Calculated properties

At the GGA-PBEsol level, L12 Fe3Ga (space group Pm-3m) (+1.5% shear strain between [001] and [110]) shows a magnetization M of 1.71 μB/atom.

At the WC level, BC8 Si (8 GPa) shows a volume per atom of 16.9 A^3/atom. In experiments on Si (Ia-3) at ambient pressure, the volume is 18.26 Å³/atom (diffraction).

According to PET-MAD-S 1.6+D3(BJ) (machine-learned potential), S5SeSn3 (space group No. 156) (biaxially strained by -0.75% in the (0001) plane) has a lowest optical phonon frequency at Γ (imaginary shown as negative) of 21.19 cm-1.

According to GGA-PBEsol, CaGe (space group Cmcm) (+3% biaxial strain in the (001) plane, other dimensions held) (remark: doubtful) has an average Fermi velocity of 3.803 10⁵ m/s.

According to HSE, CdLaPt2Al2 (space group P-3m1) has a theoretical VBM–CBM gap of 0.00 eV.

According to PET-OMAD-S (machine-learned potential), Cu3Au-type Ir3Nb (2 GPa) (remark: without LO-TO splitting) has a highest-frequency Γ mode without LO–TO splitting of 169 cm-1.

According to PET-OMat-S (machine-learned potential), Cu3Au-type GeMn3 (biaxially strained by -2% in the (001) plane) has an energy difference ΔE with respect to the unstrained lattice of 4.856 meV atom⁻¹ and an average in-plane stress (σ_xx + σ_yy)/2 (tensile > 0) of -3.400 GPa.

At the r²SCAN level, InGa4P5 (space group R3m) shows a volume per atom of 21.3 A^3/atom.

According to r2SCAN-L, Mg2O4Si (space group No. 164) has a theoretical VBM–CBM gap of 5.25 eV. Experimentally, Mg2O4Si (forsterite, olivine, Pnma) has a band gap of 8.8 eV (approximate).

At the r2SCAN+SOC level, PdPt2Sb2 (space group R-3m) (-2% uniaxial strain along [1-100]) shows a theoretical VBM–CBM gap of 0.00 eV.

At the SevenNet-l3i5 (machine-learned potential) level, NbRu3Si4 (niobium ruthenium silicide) (space group No. 146) shows a volume per atom of 14.1 A^3/atom.

At the r²SCAN level, Ba3Ti2O6 (barium titanium oxide) (space group No. 139) shows a lowest optical phonon frequency at Γ (imaginary shown as negative) of 63.95 cm-1.

At the RS-DDH level, ZnTa2O6 (zinc tantalum oxide) (space group No. 12) (lattice parameters set to CdTa2O6 values) shows a theoretical minimum vertical band gap of 6.410 eV. Experiment gives unstrained ZnTa2O6 (Pbcn) a band gap of 4.36 eV.

At the r²SCAN level, CaRhPtO6 (calcium rhodium platinum oxide) (space group No. 149) shows a lowest optical phonon frequency at Γ (imaginary shown as negative) of 144.4 cm-1.

According to PET-OMAD-S (machine-learned potential), RbY2CsS4 (rubidium yttrium cesium sulfide) (space group No. 187) has a formation energy from the elements of -1.92 eV atom⁻¹.

According to DFT-LDA, CdSiP2 (space group I-42d) (+1% uniaxial strain along [100]) has a theoretical VBM–CBM gap of 1.16 eV. When unstrained CdSiP2 (I-42d) is measured, the band gap is 2.2 eV.